DFT results

r2SCAN+rVV10 gives a two-dimensional structure of VWTe4 (with the lattice vectors of TaWTe4) a density of states within about 0.2 eV of the Fermi level of 0.295 states/eV per atom, a spin polarisation near the Fermi level of -49.47 % and a largest spin moment on one atom of 1.172 μB.
PBEsol predicts that TaRuAlCo (space group Pmmm) (on the lattice of TaRuIrCo) has a density of states within about 0.2 eV of the Fermi level of 0.891 states/eV per atom, a mean Fermi velocity of 3.103 10⁵ m/s and a largest spin moment on one atom of 0.002 μB.
r²SCAN predicts that ZrNbO4 (space group No. 123) has a density of states within about 0.2 eV of the Fermi level of 0.751 states/eV per atom.
LAK gives Rh2NiCu2Al5 (space group No. 12) a density of states within about 0.2 eV of the Fermi level of 0.287 states/eV per atom.
PBEsol gives LaPd5 (space group No. 191) (with the lattice vectors of LaNi5) a density of states within about 0.2 eV of the Fermi level of 0.585 states/eV per atom.
LDA predicts that hexagonal Sb2Te (space group P-3m1) (remark: doubtful) has a density of states within about 0.2 eV of the Fermi level of 0.080 states/eV per atom.
PBEsol gives MnP-type NiSi (space group Pnma) (+2.4% biaxial strain in the (001) plane, other dimensions held) a density of states within about 0.2 eV of the Fermi level of 0.256 states/eV per atom, an energy relative to the unstrained cell of 17.27 meV/atom and a mean in-plane stress, positive in tension of 9.405 GPa.
PBE gives Au (space group Fm-3m) a density of states within about 0.2 eV of the Fermi level of 0.281 states/eV per atom, a mean Fermi velocity of 13.50 10⁵ m/s, a shear modulus (Hill average) of 20.62 GPa, a Young's modulus (Hill average) of 59.07 GPa, an elastic constant C11 of 162.2 GPa and an elastic constant C12 of 137.9 GPa. Experimentally, Au (Fm-3m) has a shear modulus of 28.5 GPa (polycrystal, hard-drawn), a Young's modulus of 80 GPa (fcc, 293 K), a C11 of 186 GPa (single crystal, 298 K, adiabatic) and a C12 of 157 GPa (single crystal, 298 K, adiabatic).
optB86b-vdW predicts that Ni3Sn2Bi2 (space group Cm) (-1% uniaxial strain along [100]) has a density of states within about 0.2 eV of the Fermi level of 0.507 states/eV per atom.
PBEsol predicts that Pb2NbTiO6 (space group No. 123) ((110)-plane biaxial strain: +3.6%) (remark: doubtful: the k-mesh, or the interpolation on it, may be too coarse) has a density of states within about 0.2 eV of the Fermi level of 0.244 states/eV per atom.
AM05 gives T′-La2PdO4 (space group I4/mmm) (at 8 GPa) (remark: doubtful) a density of states within about 0.2 eV of the Fermi level of 0.330 states/eV per atom.
PBE predicts that HfV3N4 (space group No. 221) has a density of states within about 0.2 eV of the Fermi level of 0.823 states/eV per atom.
r²SCAN predicts that ordered Si0.5Ge0.4Sn0.1 (space group No. 160) (at 4 GPa) has a density of states within about 0.2 eV of the Fermi level of 0.081 states/eV per atom.
r²SCAN gives HfTa2 (space group No. 227) a density of states within about 0.2 eV of the Fermi level of 2.047 states/eV per atom.
PBEsol gives α-Pt2Si a density of states within about 0.2 eV of the Fermi level of 0.248 states/eV per atom and a mean Fermi velocity of 10.52 10⁵ m/s.
rev-vdW-DF2 predicts that PbWSe4 (space group No. 10) has a density of states within about 0.2 eV of the Fermi level of 0.356 states/eV per atom.
PW91 gives TaSiC2 (space group No. 186) (+4.5% uniaxial deformation along [1-100]) a density of states within about 0.2 eV of the Fermi level of 0.363 states/eV per atom.
PBE gives ThCr2Si2-type LaCo2P2 ((110)-plane biaxial strain: +3%) a density of states within about 0.2 eV of the Fermi level of 0.791 states/eV per atom.
PBEsol predicts that zinc-blende VN (space group F-43m) (remark: not the ground state) has a density of states within about 0.2 eV of the Fermi level of 0.979 states/eV per atom, a mean Fermi velocity of 2.432 10⁵ m/s, a spin polarisation near the Fermi level of 14.48 %, a largest spin moment on one atom of 0.134 μB and an energy relative to the WC type structure of 414.9 meV/atom.
LAK predicts that HfGe2 (space group Cmcm) (-0.5% biaxial strain in the (001) plane) has a density of states within about 0.2 eV of the Fermi level of 0.262 states/eV per atom.
PBE gives CaCu5-type LaCo5 (space group No. 191) a density of states within about 0.2 eV of the Fermi level of 1.670 states/eV per atom, a spin polarisation near the Fermi level of -81.70 % and a largest spin moment on one atom of 1.511 μB. In experiments on it, the ordered moment is 1.6 μB (for Co, 293 K, time-of-flight neutron powder diffraction).
PBEsol+SOC predicts that half-Heusler IrMnSb (space group No. 216) has a density of states within about 0.2 eV of the Fermi level of 0.423 states/eV per atom, a mean Fermi velocity of 4.368 10⁵ m/s and a largest spin moment on one atom of 3.183 μB.
PBEsol+SOC predicts that AuPdZn2 (space group No. 225) has a density of states within about 0.2 eV of the Fermi level of 0.328 states/eV per atom and a mean Fermi velocity of 10.70 10⁵ m/s.
r²SCAN gives Ag3In3Sb2 (space group No. 25) (at 4 GPa) a density of states within about 0.2 eV of the Fermi level of 0.371 states/eV per atom.
PBE predicts that W4IrNi (space group No. 166) has a density of states within about 0.2 eV of the Fermi level of 0.914 states/eV per atom.
WC gives Hf3NbC4 (space group No. 221) a density of states within about 0.2 eV of the Fermi level of 0.204 states/eV per atom.
PBE+rVV10L predicts that MoVS2Se2 (space group No. 187) ((0001)-plane biaxial strain: +0.75%) has a density of states within about 0.2 eV of the Fermi level of 0.417 states/eV per atom, a spin polarisation near the Fermi level of -49.04 % and a largest spin moment on one atom of 0.661 μB.
r²SCAN gives Sr2ZrRuO6 (space group I4/m) (-4.5% biaxial strain in the (001) plane, other dimensions held) (remark: doubtful: the average over energy may be far from the value at the Fermi level itself, and can even change the other way) a density of states within about 0.2 eV of the Fermi level of 0.261 states/eV per atom.
PBEsol predicts that PtNi5Al2 (space group R-3m) (at 6 GPa) has a density of states within about 0.2 eV of the Fermi level of 0.728 states/eV per atom.
vdW-DF-cx predicts that MnFeNi (space group No. 44) ((001)-plane biaxial strain: -1.2%) (remark: doubtful: the average over energy may be far from the value at the Fermi level itself, and can even change the other way) has a density of states within about 0.2 eV of the Fermi level of 1.436 states/eV per atom.
PBE predicts that rock-salt LaSe has a density of states within about 0.2 eV of the Fermi level of 0.634 states/eV per atom, a mean Fermi velocity of 6.513 10⁵ m/s, a shear modulus (Hill average) of 32.40 GPa, a Young's modulus (Hill average) of 84.10 GPa, an elastic constant C11 of 171.0 GPa and an elastic constant C12 of 18.57 GPa.
BLYP predicts that ordered W0.25Mo0.75N (space group No. 10) (+3% axial strain along [010] at fixed cross-section) has a density of states within about 0.2 eV of the Fermi level of 0.458 states/eV per atom.